Simulation summary

Crystal	Symmetry	Case	experiment	Functional	Remark	Atomic volume [A^3/atom]
Cs2TaBr6	Fm-3m	-	-	GGA-PBEsol	-	33
Mo4Ru6CoNi	Cm	-0.75% uniaxial strain parallel to [001]	-	GGA-PBEsol	-	13
GeSnSTe	P21/m	-	-	WC	-	25
TaP	I41md	-1.5% isotropic strain within the (100) plane	-	GGA-PBEsol	-	15
HfAuCuIn	F-43m	-	-	GGA-PBEsol	-	17
HfZr2CoNi2Al3	Amm2	-	-	r²SCAN	-	16
LaAgGe2Al	I-4m2	-	-	PBEsol+D3	-	20
Ti3Ru3IrPt2Sn3	Imm2	+2.25% uniaxial strain along [100]	-	MACE-MPA-0 (machine-learned potential)	-	16
Hf5Ga3	P63/mcm	+0.8% isotropic strain within the (0001) plane	unstrained Hf5Ga3 (P63/mcm): volume 19.48 Å³/atom (diffraction)	r²SCAN	-	20
Sn3Ge	I-42d	-	-	rVV10	-	27
Cs2InCrI6	Fm-3m	-	-	GGA-PBEsol	not the ground state	41
Fe4ZnGa3	R-3m	-	-	PET-OMat-S (machine-learned potential)	-	12
ScB2N3	P-6m2	-	-	rVV10	-	10
ordered GaAs0.5P0.5	Pmc21	-	-	PET-OMAD-S+D3(BJ) (machine-learned potential)	-	21
Sn3SSe5	Cm	-	-	r2SCAN+D3(BJ)	-	26
Pt7Ge4	Imm2	-	-	GGA-PBEsol	-	16